PET-MAD-S 1.6+D3(BJ) (machine-learned potential) run on AlN [Fm-3m], -3% biaxial strain in the (001) plane, other dimensions held (remark: without LO-TO splitting) finished: highest-frequency Γ mode without LO–TO splitting = 598 1/cm; vs expt.: AlN (F-43m): highest zone-centre phonon 646 cm⁻¹ (film, infrared spectroscopic ellipsometry)
LDA run on SnS [P63mc, No. 186] (remark: without LO-TO splitting) finished: highest-frequency Γ mode without LO–TO splitting = 271 1/cm
PBEsol run on Li3Ag3Sn2 [Pmm2, No. 25] (remark: without LO-TO splitting) finished: highest-frequency Γ mode without LO–TO splitting = 363 1/cm
AM05 run on ordered Sn0.5Ge0.5O2 [Cmmm, No. 65], uniaxially strained by +0.5% along [100] (remark: without LO-TO splitting) finished: highest-frequency Γ mode without LO–TO splitting = 753 1/cm
SevenNet-0 (machine-learned potential) run on ordered Ga0.5Al0.5Bi [P-4m2, No. 115], shear strain of +1.5% between the [100] and [001] directions (remark: without LO-TO splitting) finished: highest-frequency Γ mode without LO–TO splitting = 257 1/cm
GFN1-xTB (tight binding) run on ordered GaP0.5As0.5 [R3m, No. 160], lattice parameters set to In2PAs values (remark: without LO-TO splitting) finished: highest-frequency Γ mode without LO–TO splitting = 235 1/cm
MACE-MPA-0 (machine-learned potential) run on PbMn4SeTe4 [R3m, No. 160] (remark: without LO-TO splitting) finished: highest-frequency Γ mode without LO–TO splitting = 187 1/cm
LDA run on BiSbSTe2, two-dimensional (2D) nanosheet (remark: without LO-TO splitting) finished: highest-frequency Γ mode without LO–TO splitting = 225 1/cm
MACE-MPA-0 (machine-learned potential) run on ZrTiV4Si12 [P2] (remark: without LO-TO splitting) finished: highest-frequency Γ mode without LO–TO splitting = 419 1/cm
PET-MAD-S 1.6 (machine-learned potential) run on ordered InAs0.5Sb0.5 [P-4m2, No. 115] (remark: without LO-TO splitting) finished: highest-frequency Γ mode without LO–TO splitting = 198 1/cm
revPBE run on hcp Co [P63/mmc, No. 194] (remark: without LO-TO splitting) finished: highest-frequency Γ mode without LO–TO splitting = 218 1/cm
MACE-MPA-0 (machine-learned potential) run on KMoAl2F6 [Fm-3m, No. 225] (remark: without LO-TO splitting) finished: highest-frequency Γ mode without LO–TO splitting = 514 1/cm
PBEsol run on ordered AlAs0.5Sb0.5 [P3m1, No. 156], biaxial ε_∥ = -1%, (0001) plane (remark: without LO-TO splitting) finished: highest-frequency Γ mode without LO–TO splitting = 359 1/cm
Stillinger-Weber (force field) run on HgZnS2 [P3m1] (remark: without LO-TO splitting) finished: highest-frequency Γ mode without LO–TO splitting = 449 1/cm
PBEsol run on Ge3Si [C2/m], -3% biaxial strain in the (001) plane, other dimensions held (remark: without LO-TO splitting) finished: highest-frequency Γ mode without LO–TO splitting = 499 1/cm
PBEsol run on half-Heusler NbFeBi [F-43m] (remark: without LO-TO splitting) finished: highest-frequency Γ mode without LO–TO splitting = 250 1/cm
GFN1-xTB (tight binding) run on WMoS4 [P-6m2], -1% biaxial strain in the (0001) plane (remark: doubtful: it relaxed to a cell whose proportions differ from the given one's by over 8%; without LO-TO splitting) finished: highest-frequency Γ mode without LO–TO splitting = 451 1/cm
PET-MAD-S 1.6 (machine-learned potential) run on TaW2Mo2 [Cm, No. 8] (remark: without LO-TO splitting) finished: highest-frequency Γ mode without LO–TO splitting = 228 1/cm
PBE run on CsCdIBr2 [P4/mmm, No. 123] (remark: without LO-TO splitting) finished: highest-frequency Γ mode without LO–TO splitting = 119 1/cm
PET-MAD-S 1.6 (machine-learned potential) run on Sc3AlB2N6 [Cm, No. 8] (remark: without LO-TO splitting) finished: highest-frequency Γ mode without LO–TO splitting = 1062 1/cm
PET-MAD-S 1.6 (machine-learned potential) run on SnSi5 [Amm2] (remark: without LO-TO splitting) finished: highest-frequency Γ mode without LO–TO splitting = 502 1/cm
SevenNet-0 (machine-learned potential) run on Nb4CN3 [Pmmm] (remark: without LO-TO splitting) finished: highest-frequency Γ mode without LO–TO splitting = 590 1/cm
PET-OMAD-S (machine-learned potential) run on Y3Sc4N7 [Cm, No. 8] (remark: without LO-TO splitting) finished: highest-frequency Γ mode without LO–TO splitting = 634 1/cm
PBE run on TiSiO4 [F-43m] (remark: without LO-TO splitting) finished: highest-frequency Γ mode without LO–TO splitting = 1053 1/cm